Calculated properties

Formula; Symmetry; Case; Method; Remark; Result; observed
Hf3GeO8; I-42m; -; an optimally tuned hybrid (PBE-based, with a spin-orbit correction); -; computed excess of the least direct gap over the band gap, by the optimally tuned hybrid 0.13 eV; -
lanthanum platinum silicide LaPtSi₂; Cmcm, orthorhombic; (1 5 0) face; r²SCAN; -; surface energy 1.30 J/m2; -
calcium rhodium germanide Ca₂Rh₃Ge; R3̄m, rhombohedral; -; r²SCAN; -; volume 17.6 Å³/atom; -
thulium iron hydride TmFeH₄; Cmcm, orthorhombic; -; r²SCAN; 4f moments left out; net moment 0.17 μB/atom; -
magnesium mercury telluride Mg₂HgTe₃; Cc, monoclinic; -; HSE06; -; lattice thermal conductivity in HSE06 at 300 K in the best direction 1.91 W/(m K); -
gadolinium molybdenum oxide Gd₂MoO₆; C2/c, monoclinic; -; Boltzmann equation in r²SCAN+U; -; "share of the lattice thermal conductivity that is tunnelling between modes at 300 K by the Boltzmann equation in r2SCAN+U 19.62 %; mean width of the phonons, as a share of their frequency, at 300 K by the Boltzmann equation in r2SCAN+U 2.44 %"; -
Zr₂N₂Se; P6₃/mmc, hexagonal; -; r²SCAN; -; "density 6.27 g/cm³; energy above competing phases -155 meV/atom; cohesive energy 6.58 eV/atom"; -
lithium titanium oxide Li₄Ti₅O₁₂; C2/c, monoclinic; -; r²SCAN, harmonic; -; "lowest optical phonon at Γ (negative if imaginary) by r2SCAN -14 cm⁻¹; highest phonon at Γ without the LO shift by r2SCAN 781 cm⁻¹; lowest phonon among the waves that double the cell (negative if imaginary) by r2SCAN -19 cm⁻¹; most imaginary phonon (negative, or 0 if there is none) by r2SCAN -19 cm⁻¹; top of the phonon spectrum by r2SCAN 798 cm⁻¹"; Li4Ti5O12 (alloy, Fd-3m): highest zone-centre phonon = 759 cm⁻¹ (Raman)
ZrGeTe₄; Cmc2₁, orthorhombic; -; HSE06+D3; -; computed band gap 0.56 eV; optical gap = 0.5 eV (roughly, an indirect gap, at room temperature, from a Tauc plot, on bulk flakes)
silver scandium selenide AgScSe₂; P2₁2₁2₁, orthorhombic; -; r²SCANh; without LO-TO splitting; top optical phonon 271 cm-1; -
niobium molybdenum telluride NbMoTe₄; P6̄m2, hexagonal; -; optB86b-vdW; -; energy of formation -0.33 eV/atom; -
Ag₂MgGeSe₄; I4̄, tetragonal; -; r²SCAN; -; volume 25.8 Å³/atom; -
palladium selenide PdSe; P4₂/m, tetragonal; -; r²SCAN; -; energy of formation -0.39 eV/atom; -
Hf3PtN; Cmcm; (130) surface; r²SCAN; -; work function 3.92 eV; -
Ta₂AlC MAX phase; P6₃/mmc, hexagonal; -; r²SCAN; -; "density 11.67 g/cm³; energy above competing phases 5 meV/atom; cohesive energy 7.37 eV/atom; states at Fermi level 0.31 per eV per atom"; density = 11.46 g/cm³
Hg₄OS₃; P4̄3m, cubic; -; r²SCAN; -; net moment 0.00 μB/atom; -
calcite LuBO₃; -; -; r²SCAN; -; net moment 0.00 μB/atom; -
YCu2Sn2; P4/nmm; -; r²SCAN; -; "depth of absorption at 30.4 nm by TDDFT 18.8 nm; depth of absorption at 58.4 nm by TDDFT 40.0 nm; reflectance at 30.4 nm by TDDFT 0.59 %; reflectance at 58.4 nm by TDDFT 0.70 %"; -
hafnium copper germanide Hf₂CuGe₂; P4/mbm, tetragonal; -; r²SCAN; -; volume 16.9 Å³/atom; -
Na₂InBi₅ intermetallic; I4/mmm, tetragonal; -; r²SCAN; -; "width of the hyperbolic range of photon energy 0.00 eV; chroma C* 1; lightness L* 90; redness a* 0.00; yellowness b* 1; least plasma energy over polarisations 5.22 eV"; -
CsTiVF6; Imma; -; r²SCAN+U; -; "largest atomic moment 2.23 μB; magnetisation 0.31 T; lead of parallel spins over the best other order 4 meV per magnetic atom"; -
BaGa2As2; P21/c; -; r²SCAN+rVV10; -; "density 5.56 g/cm³; energy above competing phases -31 meV/atom; cohesive energy 3.69 eV/atom"; BaGa2As2 (phase not stated): density = 5.53 g/cm³ (200 K, calculated from X-ray cell)
NiGeTeO₆; P312, trigonal; temperature: 300, mass of: Ge, mass: 47.9; Boltzmann equation in r²SCAN+U, with Ge's mass set to 47.9; without scattering by spins; "mean lattice thermal conductivity at 300 K by the Boltzmann equation in r2SCAN+U, with one element's mass changed 13.54 W/(m K); lattice thermal conductivity in its best direction at 300 K by the Boltzmann equation in r2SCAN+U, with one element's mass changed 15.10 W/(m K); lattice thermal conductivity in its worst direction at 300 K by the Boltzmann equation in r2SCAN+U, with one element's mass changed 10.41 W/(m K); ratio of the best direction's lattice thermal conductivity to the worst's at 300 K by the Boltzmann equation in r2SCAN+U, with one element's mass changed 1.45; mean lattice thermal conductivity with one isotope of each element at 300 K by the Boltzmann equation in r2SCAN+U, with one element's mass changed 13.85 W/(m K); lattice thermal conductivity along a at 300 K by the Boltzmann equation in r2SCAN+U, with one element's mass changed 15.10 W/(m K)"; -
SrSnSiO₅; C2/c, monoclinic; -; r²SCAN; -; net moment 0.00 μB/atom; -
ScNi3Zn9; C2/m; (001) surface, no spin; r²SCAN; -; work function 4.08 eV; -
magnesium nickel oxide MgNi₄O₈; Imm2, orthorhombic; -; r²SCAN+U; -; energy of formation -1.16 eV/atom; -
AcIr2Al5; Immm; -; r²SCAN+rVV10; -; net moment 0.00 μB/atom; -
holmium manganese germanide HoMn₂Ge₂; I4/mmm, tetragonal; -; r²SCAN; -; "density 7.80 g/cm³; energy above competing phases -63 meV/atom; states at Fermi level 0.50 per eV per atom"; -
Zn2TeS; Cm; -; strained cells' stresses (r²SCAN); -; longitudinal modulus, as AMSET was given it 101 GPa; -
barium neodymium nickel oxide BaNd₂NiO₅; Immm, orthorhombic; (0 1 0) face; r²SCAN+U; 4f levels left out; ionization energy 5.44 eV; -
scandium tantalum nitride ScTaN₂; P6₃/mmc, hexagonal; -; r²SCAN; -; volume 10.7 Å³/atom; -
yttrium germanide Y₂Ge; P6̄2m, hexagonal; -; r²SCAN+rVV10; -; "largest atomic moment 0.49 μB; magnetisation 0.30 T; size of the spin polarisation at Fermi level 78 %; lead of parallel spins over the best other order 36 meV per magnetic atom"; -